Simulation summary

[DFT-PBEsol] LaAlGe (space group I41md, no. 109): a-axis lattice constant = 4.309 Å, unit cell dimension c = 14.75 Å, calculated density = 5.787 g/cm3, mean nearest-neighbor separation = 2.726 Å [measured: a = 4.339, c = 14.821 Å (tetragonal, ordered alpha-ThSi2 derivative, single crystal, 300 K, powder XRD)]
[HSE06@PBE] antifluorite Be2C, (001) plane strained biaxially by +1.6%, remaining dimensions unchanged: calculated smallest direct gap = 4.785 eV
[revPBE] AgCuPt (space group F-43m, no. 216) (remark: doubtful): average vF = 4.405 10⁵ m/s
[GW (G0W0@PBE)] antifluorite Na2Se, ε_biax = +3% in the (001) plane: calculated smallest direct gap = 3.477 eV
[DFT (r2SCAN)] Ti3CdC (space group Pm-3m): bulk resistivity at room temperature = 33.7 uOhm cm
[DFT-PBEsol] AlB2-type ZrB2 (space group P6/mmm, no. 191) (remark: without LO-TO splitting): top zone-centre optical mode = 787 cm^-1
[DFT-PBE] Hf2TiC3 (space group P-3m1): atomic volume = 11.9 Å3/atom
[Stillinger-Weber (force field)] wurtzite ZnS (space group P63mc, no. 186), ε_biax = +2.25% in the (0001) plane: atomic volume = 20.1 Å3/atom [measured: unstrained ZnS (P63mc): volume = 19.81 Å³/atom (diffraction)]
[DFT-PBE] zinc-blende ZnSe, ε_biax = +2% in the (111) plane: atomic volume = 24.3 Å3/atom [measured: unstrained ZnSe (F-43m): volume = 22.76 Å³/atom (diffraction)]
[DFT (LDA)] AlB2-type NbB2 (space group P6/mmm, no. 191), -1% [11-20] uniaxial strain: DOS within ~0.2 eV of EF = 0.342 states/eV per atom, average vF = 8.237 10⁵ m/s
[DFT (r2SCAN)] rock-salt BaS: atomic volume = 33.1 Å3/atom [measured: volume = 32.58 Å³/atom (diffraction)]
[DFT-PBEsol] TaMo3 (space group Cmmm, no. 65): bulk resistivity at room temperature = 5.2 uOhm cm
[SCAN] Hg2STe (space group P-4m2, no. 115): calculated energy band gap = 0.00 eV
[GFN1-xTB (tight binding)] TiO2(B) (space group C2/m): atomic volume = 10.6 Å3/atom [measured: TiO2 (P42/mnm): volume = 10.41 Å³/atom (diffraction)]
[SevenNet-l3i5 (machine-learned potential)] calcite LuBO3 (space group R-3c): formation energy per atom = -3.15 eV/atom
[DFT (LDA)] rock-salt CaS, (111) plane strained biaxially by +1.6%, remaining dimensions unchanged: strain energy Es = 5.156 meV atom⁻¹, ⟨σ∥⟩ (tension positive) = 2.400 GPa
[DFT (r2SCAN)] rhombohedral Bi (space group R-3m), at 1 GPa (remark: doubtful): DOS within ~0.2 eV of EF = 0.055 states/eV per atom
[DFT-PBEsol] alpha-B (space group R-3m), -1.6% biaxial strain in the (10-10) plane: hole eff. mass (directional harmonic avg.) = 0.275 m0, strain energy Es = 6.832 meV atom⁻¹, ⟨σ∥⟩ (tension positive) = -9.689 GPa [measured: unstrained B (β-rhombohedral, R-3m): hole mass = 1.8 m_e]
[DFT (r2SCAN)] WSiAs (space group P4/nmm, no. 129), constrained to the NbSiAs lattice: DOS within ~0.2 eV of EF = 0.491 states/eV per atom, intraband plasma frequency ωp (isotropic average) = 4.150 eV, Drude plasma frequency for light polarized in the basal plane = 4.391 eV, free-carrier plasma energy in the c direction = 3.622 eV, ⟨ρλ⟩ (orientational average) = 13.40 10⁻¹⁶ Ω m², bulk resistivity × MFP, basal plane = 12.14 10⁻¹⁶ Ω m²
[MACE-MPA-0 (machine-learned potential)] fcc Cu, P = 12 GPa: atomic volume = 11.2 Å3/atom [measured: Cu (Fm-3m) at ambient pressure: volume = 11.81 Å³/atom (diffraction)]
[PET-OMat-S (machine-learned potential)] Ba2ZnWO6 (space group Fm-3m, no. 225), P = 2 GPa: isotropic average of the lattice thermal conductivity tensor at 300 K = 3.913 W/m·K, orientation-averaged phonon thermal conductivity at 300 K for isotopically pure material = 3.942 W/m·K
[PBEsol on HSE06 bands with spin–orbit coupling] BaAlGeH (space group P3m1), at 4 GPa: electron mobility (directional average, 300 K) = 193.4 cm² V⁻¹ s⁻¹, electron mobility perpendicular to the c axis at 300 K = 246.1 cm² V⁻¹ s⁻¹, electron mobility μe in the c direction at 300 K = 88.13 cm² V⁻¹ s⁻¹, Tr(μh)/3 at T = 300 K = 213.8 cm² V⁻¹ s⁻¹, basal-plane hole mobility at 300 K = 264.4 cm² V⁻¹ s⁻¹, μh along c at 300 K = 112.5 cm² V⁻¹ s⁻¹
[DFT (r2SCAN)] IrRhAg2 (space group P3m1, no. 156): C13 = 105.3 GPa, C33 = 265.2 GPa, C44 = 39.17 GPa, intraband plasma frequency ωp (isotropic average) = 5.827 eV, Drude plasma frequency for light polarized in the basal plane = 6.265 eV, free-carrier plasma energy in the c direction = 4.834 eV
[DFT-PBE] SnGeO4 (space group Cmmm): calculated smallest direct gap = 1.011 eV